DFT results

Calculations on the (11-20) surface of Mg5Zn in P-6m2 (4.7 Å film) with DFT (PBEsol) (remark: doubtful) yield an electronic DOS in a window of about ±0.2 eV centered on the Fermi energy of 0.604 states/eV per atom.

Calculations on a sheet of CdCl2 in R-3m (3 layers) with PBEsol+D3(BJ) yield a calculated band gap of 3.65 eV. Experimentally, bulk CdCl2 (R-3m) has a band gap of 6.4 eV (single crystal, near-normal-incidence reflectance).

Calculations on LaIr2GeSi(100) surface in I4mm (8.3 Å film) with HSE06 hybrid DFT (remark: doubtful: it includes the strain energy of another functional's geometry) yield a surface energy γ of 1.70 J/m².

With HISS, we obtain for Y2InN(001) surface in Cmcm (12.0 Å film) an electron work function of 2.97 eV.

Calculations on ordered Ga0.4Al0.6P0.2As0.8 in Imm2 with DFT-LDA yield a CBM effective mass of 0.10 mₑ.

Calculations on Ga5As3Se3 in Pmm2 with DFT-LDA (remark: doubtful: the gap is so narrow that the bands may be inverted) yield a hole effective mass m_h* harmonically averaged over directions of 0.355 mₑ.

Calculations on AuSnInSe3 in Cmcm with GAM yield a CBM effective mass of 0.31 mₑ.

Calculations on Ti substituting for In in CuInTe2 in I-42d (1 in 10) with DFT-LDA (remark: doubtful: it includes the strain energy of another functional's geometry) yield a substitution energy E_sub of 0.27 eV.

Calculations on the (10-11) surface of Ti2Pt3Zn2 in R-3m (11.2 Å film) with HSE06 hybrid DFT (remark: doubtful: it includes the strain energy of another functional's geometry) yield a surface energy γ of 1.93 J/m².

Calculations on the Ir(Ru) defect in RuAgCuO4 in Imma (1 in 4) with r2SCAN meta-GGA yield a length of lattice vector a of 5.613 Å, a cell parameter along the b axis of 6.094 Å, a unit cell dimension c of 9.953 Å, a mean dopant-site bond length (CN = 6) of 1.981 Å and a ΔV_atom/V_atom of 0.477 %.

Calculations on a neutral Pd vacancy (next to 8 Pd and 4 Sn) in CrPd6Sn in P4/mmm (32-atom cell) with r2SCAN meta-GGA yield an average displacement of first-nearest-neighbor atoms away from the defect site of -0.045 Å and a largest displacement of a host atom of 0.053 Å.

With DFT (PBEsol), we obtain for the (010) surface of Y7Pd2S2 in Imm2 (22.3 Å film) a surface energy γ of 1.51 J/m².

Calculations on Mo substituting for Ti in Ti2Pt9In in P4/mmm (1 in 4) with HISS yield an electronic DOS in a window of about ±0.4 eV centered on the Fermi energy of 0.284 states/eV per atom, a spin polarization near the Fermi level of 12.60 %, a net μ_spin per cell of 1.141 μB and a largest local spin magnetic moment μ_spin of 1.084 μB.

With HSE06 hybrid DFT, we obtain for NbW(110) surface in Amm2 (7.8 Å film) an electron work function of 3.91 eV.

Calculations on a two-dimensional (2D) nanosheet of ordered MoS1.25Se0.5Te0.25 in Pm (2 layers) with HISS yield a calculated band gap of 1.57 eV.

With r2SCAN+rVV10, we obtain for a neutral La vacancy (16-fold site) in LaPtNi2 in C2/m (36-atom cell) an electronic DOS in a window of about ±0.4 eV centered on the Fermi energy of 0.689 states/eV per atom, a spin polarization near the Fermi level of -34.18 %, a net μ_spin per cell of 5.796 μB and a largest local spin magnetic moment μ_spin of 0.505 μB.

Calculations on Fe5Al2(10-11) surface in R-3m (10.2 Å film) with r2SCAN meta-GGA yield a calculated band gap of 0.00 eV.

With PET-OMat-S (machine-learned potential), we obtain for CdSnBeSe3 in P21/m a V/N of 26.2 Å^3/atom.

With r2SCAN+SOC, we obtain for BaPt2As2(100) surface in I4/mmm (4.5 Å film) (remark: doubtful: it includes the strain energy of another functional's geometry) a surface energy γ of 0.84 J/m².

Calculations on HfZrAg in P4/nmm with DFT (PBEsol) yield a V/N of 20.1 Å^3/atom.

Calculations on Pt2Ni2CuRu3 in I4mm with MACE-MPA-0 (machine-learned potential) yield a G_VRH of 101.6 GPa, a polycrystalline Young's modulus (Hill) of 264.8 GPa, a maximum phonon frequency at Γ (simulation cell) of 216.7 1/cm, an E_mix (ref. PtNiCu2 and PtNiRu2, both P4mm) of 94.24 meV atom⁻¹, an isotropic Poisson ratio (VRH) of 0.304 and a polycrystalline longitudinal elastic wave velocity v_l of 5.161 km s⁻¹.

With HSE06 hybrid DFT, we obtain for a neutral Zr-on-Cu antisite in Zr3PdCu2Al3 in P31m (27-atom cell, from the pure elements) (remark: doubtful: it includes the strain energy of another functional's geometry) a formation enthalpy of 2.78 eV.

Calculations on the V(Hf)[0] defect in Hf3Ti2Pt3 in P63/mcm (32-atom cell) with DFT (PBEsol) yield an electronic DOS in a window of about ±0.4 eV centered on the Fermi energy of 0.977 states/eV per atom.

With r2SCAN meta-GGA, we obtain for scheelite LiYF4(101) surface (9.3 Å film) (remark: doubtful: the cell's symmetry or starting geometry may have kept it from a lower structure) an E_vac − E_VBM of 8.41 eV.